Simulation summary

[HSE06@PBE] monoclinic BiSbTe₃ (Cc, #9), at 0.5 GPa: calculated smallest direct gap = 0.871 eV
[DFT-PBEsol] tetragonal ordered In₀.₅Sc₀.₅N (P-4m2, #115), -0.5% biaxial strain in the (001) plane: εs = 12.2
[DFT-PBE] orthorhombic ZnSiP₂ (zinc silicon phosphide) (Ama2, #40): calculated VBM–CBM gap = 0.00 eV [measured: ZnSiP2 (chalcopyrite, I-42d): band gap 2.15 eV (single crystal, 77 K, pseudodirect, lowest of three valence bands, polarized optical absorption)]
[DFT (LDA)] K3RbF4 (Cmmm) (remark: doubtful: it includes the strain energy of another functional's geometry): formation energy from the elements = -2.87 eV/atom
[DFT (LDA)] α-nickel monosulfide (P6₃/mmc, #194), +2% biaxial strain in the (0001) plane (remark: doubtful): average in-plane stress (σxx + σyy)/2 (tensile > 0) = 5.344 GPa
[PET-MAD-S 1.6+D3(BJ) (machine-learned potential)] trigonal Ti₂ZrHfS₈ (P3m1, #156), +4.5% biaxial strain in the (0001) plane: energy relative to the unstrained structure = 39.70 meV per atom, average in-plane stress (σxx + σyy)/2 (tensile > 0) = 6.281 GPa
[DFT-PBE] trigonal Ca₂NH (calcium nitride hydride) (P-3m1, #164), +3% shear strain between [11-20] and [1-100]: average nearest-neighbor distance ⟨dNN⟩ = 2.457 Å, min. H–1NN distance = 2.696 Å, d_max from H to its first coordination shell = 2.738 Å
[SevenNet-l3i5 (machine-learned potential)] altaite (lead(II) telluride): volume = 35.4 Å³ per atom [measured: volume 29.18 Å³/atom (diffraction)]
[MEAM (force field)] tetragonal Al₃Co (P4/mmm, #123) (remark: without LO-TO splitting): top zone-centre optical mode = 337 cm⁻¹
[vdW-DF-cx] YLuSi2O7 (C2/c) (remark: doubtful: it includes the strain energy of another functional's geometry): formation energy from the elements = -3.30 eV/atom
[MACE-MPA-0 (machine-learned potential)] CsGeI3 (R3m): volume = 46.1 Å³ per atom [measured: volume 42.79 Å³/atom (293 K, diffraction)]
[PBEsol+U] monoclinic KCrO₂ (potassium chromite) (C2/m, #12) (remark: doubtful): electron effective mass m* = 1.08 m_e
[PET-OMAD-S (machine-learned potential)] rhombohedral Sc₃GaO₆ (R3, #146), +2% biaxial strain in the (0001) plane, other dimensions held: energy relative to the unstrained structure = 12.58 meV per atom, average in-plane stress (σxx + σyy)/2 (tensile > 0) = 8.755 GPa
[GW (G0W0@PBEsol)] monoclinic Li₂HfO₃ (lithium hafnate) (C2/m, #12), +3% biaxial strain in the (001) plane, other dimensions held: calculated VBM–CBM gap = 6.19 eV
[HSEsol] ordered Sn₀.₅Ge₀.₅O, two-dimensional (2D) nanosheet: calculated VBM–CBM gap = 2.83 eV
[PET-OMAD-S (machine-learned potential)] ZrTiSi2 (Pmn21): volume = 15.9 Å³ per atom
[DFT-PBEsol] Ge₂PBr, two-dimensional (2D) nanosheet, -1% biaxial strain in its plane: mh* (harmonic average over directions) = 0.318 m_e, energy relative to the unstrained structure = 1.258 meV per atom, avg. in-plane σ2D (tension > 0) = -0.971 N/m
[r2SCAN+rVV10] rhombohedral SnMg₂GeO₆ (R3, #146): calculated VBM–CBM gap = 3.61 eV
[DFT-PBE] LuIn2N3 (Immm): ρ_calc = 9.287 g/cm^3, average nearest-neighbor distance ⟨dNN⟩ = 2.347 Å, length of lattice vector a = 3.356 Å, unit-cell parameter b = 4.799 Å, lattice parameter c = 9.915 Å, average In-site bond length (6 nearest neighbors) = 2.368 Å
[GFN1-xTB (tight binding)] trigonal ordered WS₁.₇₅Se₀.₂₅ (P3m1, #156), -3% uniaxial strain along [11-20], other dimensions held (remark: doubtful: it relaxed to a cell whose proportions differ from the given one's by over 8%): mh* (harmonic average over directions) = 0.807 m_e, energy relative to the unstrained structure = 10.76 meV per atom, axial stress under uniaxial loading (tensile positive) = -6.979 GPa
[optB88-vdW] L12 Pt₃Ti: volume = 15.5 Å³ per atom [measured: volume 14.80 Å³/atom (diffraction)]
[rev-vdW-DF2] SnZnO2 (R-3m): volume = 15.4 Å³ per atom
[BLYP] MnZn3SeTe3 (Amm2), at 2 GPa: magnetization M = 0.62 μB per atom
[DFT-PBE] cubic PtAu₂Ag (F-43m, #216): electronic density of states near the Fermi level (within about 0.2 eV) = 0.320 states/eV per atom, Fermi velocity averaged over the Fermi surface = 9.203 10⁵ m/s